Computed values

Mg2MnAl2N5 (C2, No. 5) | r²SCAN+rVV10 | V/N: 11 Å3/atom
MoO3 (P4/nmm, No. 129) | r²SCAN+rVV10 | total magnetic moment per atom: 0.0 Bohr magnetons per atom
U6Be2Al (P6/mmm, No. 191) | DFT-r2SCAN | V/N: 17 Å3/atom
Cs2O (Fm-3m) | DFT-HSE06 | computed energy gap: 2.8 eV [experiment: Cs2O (R-3m): band gap = 1.65 eV (powder, 4.2 K, optical absorption)]